DFT results

At the PBEsol level, Sr2FeTeO6 [I4/m] shows a magnetization M of 0.41 μB per atom. At the PBE level, the strontium zirconium ruthenium oxide Sr2ZrRuO6 [P4/mmm, #123] shows a magnetization M of 0.00 μB per atom. According to PBE+U, the strontium calcium chromium oxide Sr2CaCr2O6 [I4/mmm, #139] has a magnetization M of 0.55 μB per atom. At the PBE level, the Fe-Co-Pt compound Fe2Co3Pt [Cmmm, #65] ([001] axis strained uniaxially by -3%) shows a magnetization M of 1.83 μB per atom. At the WC level, the nickel manganese tin oxide NiMn2SnO6 [R3, #146] (ε_biax = +3% in the (0001) plane) shows a magnetization M of 0.60 μB per atom. At the HSE06 level, the lanthanum vanadium sulfide LaVS4 [P2/m, #10] shows a magnetization M of 0.33 μB per atom. According to SCAN, BaLaFeTiO6 [F-43m, #216] (remark: doubtful: the run may have ended in a false, metastable or unconverged electronic or spin state) has a magnetization M of 0.20 μB per atom. According to PW91, Gd2AuSb4 [P-4m2] has a magnetization M of 2.03 μB per atom. According to PW91, the scandium manganese sulfide Sc2MnS4 [Fd-3m, #227] (ε = +1.6% along [001], all other strain components zero) has a magnetization M of 0.71 μB per atom. According to revPBE, a 2D sheet of vanadium(IV) telluride (remark: doubtful) has a magnetization M of 0.43 μB per atom. According to r2SCAN, the Ag-Cu-Co-Sn compound AgCuCoSn [F-43m, #216] (at 10 GPa) (remark: doubtful) has a magnetization M of 0.37 μB per atom. According to PBE, CoAl [Pmm2] (started as Pm) has a magnetization M of 0.41 μB per atom. According to r2SCAN, the V-Mn-Tl compound VMn2Tl [Fm-3m, #225] (keeping the VMn2Al lattice) (remark: doubtful) has a magnetization M of 1.14 μB per atom. In the lab, Fe0.5Ni0.5 (alloy, Fm-3m) shows a saturation moment per atom of 1.69 μB (experimental value quoted from Swartzendruber et al.). At the LDA level, tetrataenite (NiFe) shows a magnetization M of 1.45 μB per atom. According to PBE+U, SrGeCrNbO6 [F-43m, #216] (keeping the SrSnCrNbO6 lattice) has a magnetization M of 0.30 μB per atom. Measurements on Fe0.5Pd0.5 (alloy, Fm-3m) find a saturation moment per atom of 1.604 μB. At the WC level, FePd [R-3m] shows a magnetization M of 1.62 μB per atom. At the LDA level, the zinc iron gallium oxide ZnFeGa4O8 [F-43m, #216] (at 9 GPa) shows a magnetization M of 0.29 μB per atom. At the PBEsol level, Nb3Co3Ge2Si [P-62m, #189] (ε_biax = -1% in the (10-10) plane) shows a magnetization M of 0.14 μB per atom. According to LDA (VWN), Co2NiCu [P-6m2] has a magnetization M of 0.99 μB per atom. According to LDA, ordered Tm2Cd0.5Hg0.5S4 [F-43m, #216] has a magnetization M of 0.53 μB per atom. According to PBEsol, manganese nickel nitride [P4/mmm, #123] ([110] axis strained uniaxially by -0.5%) has a magnetization M of 0.91 μB per atom. At the PBEsol level, the Co-Pt-Cu compound CoPtCu [P3m1, #156] shows a magnetization M of 0.64 μB per atom. At the PBE level, A15 V3Al (keeping the V3Ga lattice) shows a magnetization M of 0.26 μB per atom. At the optB86b-vdW level, Mn3Fe3Ga2 [C2/m] (+2.4% biaxial strain in the (010) plane, other dimensions held) shows a magnetization M of 1.32 μB per atom.